DFT results

| compound | symmetry | case | theory | remark | result | observed |
|---|---|---|---|---|---|---|
| C14H8Ag2N8 | P-1, No. 2 | - | r2SCAN+rVV10 and r2SCAN | - | Fröhlich coupling constant α for electrons 4.32; stabilisation energy of the electron polaron 82 meV; m*_pol (electron) 3.8 m_0; hole–LO-phonon Fröhlich coupling αh 5.79; averaged LO-phonon energy ELO 18 meV | - |
| Bi12FeO20 | I222, No. 23 | - | r2SCAN+U | - | mean phonon frequency ⟨ω⟩ for Bi atoms 103 1/cm; mean phonon frequency ⟨ω⟩ for Fe atoms 291 1/cm; mean phonon frequency ⟨ω⟩ for O atoms 358 1/cm | - |
| CuSi2P3 | Imm2, No. 44 | n-type conduction | HSE06 with spin–orbit coupling | - | thermoelectric power at 900 K and a carrier density of 1e+18 cm⁻³ -57 μV K⁻¹; thermoelectric power at 900 K and a carrier density of 1e+19 cm⁻³ -122 μV K⁻¹; thermoelectric power at 900 K and a carrier density of 1e+20 cm⁻³ -224 μV K⁻¹; thermoelectric power at 900 K and a carrier density of 1e+21 cm⁻³ -103 μV K⁻¹ | - |
| Y2Ga6Al | P-3m1, No. 164 | - | DFT (r2SCAN) | - | unscreened plasma energy ħω_pl 4.7 eV; rms electron speed at EF 0.77 ×10⁶ m/s; spin-summed density of states at the Fermi energy 0.27 per eV per atom; electron-phonon coupling parameter λep 0.43; λtr 0.43; phonon energy at 50% of the integrated transport EPC strength λtr 13 meV | - |
| Ba2BiAlSe5 | Cmc21, No. 36 | - | r2SCAN+rVV10 | - | spontaneous polarization 24.1 μC cm⁻²; ferroelectric switching barrier (upper bound) 177 meV per atom; polar well depth ΔE per atom (upper bound) 148 meV per atom; upper limit of the intrinsic coercive field 105 MV/cm; energy of the nonpolar reference structure relative to the polar phase 148 meV per atom | - |
| K3GdSi2O7 | P63/mcm, No. 193 | - | DFT (r2SCAN) | - | √⟨u_c²⟩ of O at 298 K 0.122 Å; rms vibrational amplitude of oxygen in a direction perpendicular to c at 298 K 0.123 Å | - |
| KNdGeS4 | P21, No. 4 | - | r2SCAN and r2SCAN+rVV10 | - | index of refraction (polarization at polar angle 3° from z, azimuth 0° from x) 1.962; refractive index nb (E ∥ b) 2.192; index of refraction (polarization at polar angle 87° from z, azimuth 180° from x) 2.248 | - |
| YIrGe2 | Immm | electrons | HSE06 with spin–orbit coupling | - | peak thermoelectric power factor per relaxation time at 300 K 0.73 ×10¹⁰ W/(m K² s); peak thermoelectric power factor per relaxation time at 600 K 2.2 ×10¹⁰ W/(m K² s); peak thermoelectric power factor per relaxation time at 900 K 2.7 ×10¹⁰ W/(m K² s) | - |
| LiSbO3 | Pnna, No. 52 | - | DFT (r2SCAN) | - | volume per atom 11 A^3/atom | volume 10.78 Å³/atom (diffraction) |
| NbO2 | P21/c, No. 14 | - | DFT (r2SCAN) | - | highest phonon frequency ω_max 770 1/cm; DOS-weighted average phonon frequency ωav 365 1/cm; TD derived from the average phonon frequency 701 K; maximum phonon gap width Δω_max 76 1/cm; zero-point energy correction 68.0 meV per atom; isochoric specific heat capacity (298 K) 0.456 J/g·K | NbO2 (tetragonal, I41/a): Debye temperature 597.1 K (298 K, from elastic constants, Hill average from single-crystal constants, ultrasonic pulse) |
| PuO2(SeO3) | P21/m, No. 11 | - | r2SCAN+rVV10 | has imaginary modes; without LO-TO splitting | maximum zone-center phonon frequency (no LO-TO splitting) 972 1/cm | - |
| Ba6P3O | Cmc21, No. 36 | - | r2SCAN+rVV10 | - | net magnetization 0.1 μ_B/atom | - |